DFT results

HSE06 run on zinc-blende BeO, at 4 gigapascals finished: computed band-gap energy = 8.77 eV; vs observed: BeO (wurtzite, P63mc) at ambient pressure: band gap 10.6 eV
mTASK run on CaMgSF2 [P4mm], constrained to the SrMgSF2 lattice finished: computed band-gap energy = 5.89 eV
HSE06 run on Mn9Co2Pt [P-3m1] finished: average DOS within approximately ±0.4 eV of the Fermi level = 0.788 states/eV per atom
LDA run on marcasite-type RuAs2 [Pnnm], +2% [001] uniaxial strain finished: E_strain = 4.521 meV per atom, uniaxial stress (tension positive) = 4.603 GPa
SCAN0 run on Li2TiO3 [Cmmm] finished: computed smallest direct gap = 5.649 eV
RPA@PBEsol run on FeGaGe [F-43m] (remark: doubtful: it includes the strain energy of another functional's geometry) finished: heat of formation = 0.09 eV/atom
HSE06 run on ordered LiZnAs0.5P0.5 [Cm], +2.4% [100] uniaxial strain finished: computed smallest direct gap = 1.717 eV
r²SCAN+D3(BJ) run on HfSnPt2Se8 [P2/m], +2.4% [100] uniaxial strain finished: mean atomic volume = 23.9 Å³/atom
r2SCAN run on half-Heusler ZrRuTe finished: heat of formation = -0.83 eV/atom
r2SCAN run on Ti2CoIr3 [R-3m] finished: C33 = 443.8 GPa, C44 = 99.75 GPa, ν_VRH = 0.299, longitudinal sound speed in the polycrystalline material = 5.543 km s⁻¹, transverse elastic wave velocity in the polycrystal = 2.970 km s⁻¹, Debye characteristic temperature from elastic data = 403.0 K
PBEsol run on K3Ca2F7 [I4/mmm] (remark: without LO-TO splitting) finished: highest Γ-point phonon frequency = 436 cm^-1
r2SCAN run on RuCoNiAl3 [P4mm], +2% biaxial strain parallel to (001) finished: lattice constant a = 2.987 Å, c lattice constant = 8.396 Å, crystal density = 6.642 g/cm^3, average nearest-neighbour interatomic distance = 2.519 Å, shortest Al–neighbor distance in the first coordination shell = 2.489 Å, longest Al–neighbour distance in the first coordination sphere = 2.987 Å
PBEsol run on TiV5Sn2 [P-4m2] (remark: without LO-TO splitting) finished: highest Γ-point phonon frequency = 275 cm^-1
r2SCAN run on Ba3Al3Ge2SbO14 [P321] finished: min. optical phonon freq. at Γ (imag. as negative) = 86.93 cm^-1, ⟨ε_∞⟩ = 3.142, directionally averaged long-wavelength refractive index = 1.772, double refraction (n_e − n_o) = -0.004
GW (G₀W₀@r²SCAN) run on Ba2ZrGeO6 [Fm-3m], constrained to the Ba2ZrSnO6 lattice finished: computed band-gap energy = 4.87 eV
r2SCAN run on Ba4H4At3Br [I4mm] finished: crystal density = 5.814 g/cm^3, average nearest-neighbour interatomic distance = 2.988 Å, lattice constant a = 6.675 Å, c lattice constant = 16.20 Å, mean bond length between the Br site and its 9 nearest neighbours = 3.441 Å
PBEsol run on TaTi3Si4 [Pmm2] (remark: without LO-TO splitting) finished: highest Γ-point phonon frequency = 422 cm^-1
r2SCAN run on ordered Na0.5Li0.5BeBi [P-3m1] (remark: doubtful: the cell is unstable against strain in DFT) finished: Hill-averaged shear modulus G_H = 16.25 GPa, Hill Young's modulus E_H = 42.12 GPa, C11 = 104.7 GPa, C12 = 22.03 GPa, C13 = 11.29 GPa, C33 = 42.51 GPa
r²SCAN+SOC run on Ag2SnCl6 [R-3] finished: mean atomic volume = 25.8 Å³/atom
MACE-MPA-0 (machine-learned potential) run on TaTiCN [Pmn21] finished: Hill-averaged shear modulus G_H = 164.4 GPa, Hill Young's modulus E_H = 414.5 GPa, ν_VRH = 0.261, longitudinal sound speed in the polycrystalline material = 7.026 km s⁻¹, transverse elastic wave velocity in the polycrystal = 3.997 km s⁻¹, Debye characteristic temperature from elastic data = 608.3 K
HSE06+D3 run on Cd2Al2Se3Te2 [P-3m1] finished: computed band-gap energy = 1.81 eV
PBEsol+DMFT run on TaNbCN [R3m] finished: computed band-gap energy = 0.00 eV
PBEsol run on LaYIn2O6 [Pmn21] finished: heat of formation = -2.58 eV/atom
HSE06 run on WPt3 [P4/mmm] finished: mean atomic volume = 15.2 Å³/atom
GFN1-xTB (tight binding) run on Ga5P4Sb [Imm2], +1% biaxial strain in the (100) plane, other dimensions held finished: E_strain = 2.328 meV per atom, average in-plane normal stress (+ tensile, − compressive) = 1.531 GPa
r2SCAN run on Ga4BAs5 [R3m], -1% [11-20] uniaxial strain finished: c lattice constant = 47.93 Å, crystal density = 5.295 g/cm^3, average nearest-neighbour interatomic distance = 2.328 Å, shortest Ga–neighbor distance in the first coordination shell = 2.403 Å, longest Ga–neighbour distance in the first coordination sphere = 2.450 Å, mean transverse normal strain = 0.220 %
PBEsol run on SrPdCd4 [P-6m2] finished: C33 = 122.6 GPa, C44 = 26.08 GPa, directionally averaged bare plasma frequency = 5.873 eV, ω_p (basal plane) = 5.314 eV, Drude plasma energy ħω_p along the c axis = 6.856 eV, direction-averaged resistivity scaling figure of merit (ρ_0λ) = 12.05 10⁻¹⁶ Ω m²
rVV10 run on TiCu3Zn4 [P4/mmm] finished: computed band-gap energy = 0.00 eV
LDA run on Mn3Ga2Al [Cmmm], +3% shear strain between [010] and [001] finished: magnetization M = 1.20 μ_B/atom
BEEF-vdW run on tau-MnAl, -0.5% [100] uniaxial strain finished: magnetization M = 1.17 μ_B/atom
PBEsol run on WMo2Cr [P4/mmm] finished: mean atomic volume = 14.5 Å³/atom
rigid-ion Morse (force field) run on CaGe2O5 [P-1], -2% biaxial strain in the (100) plane finished: min. optical phonon freq. at Γ (imag. as negative) = 77.04 cm^-1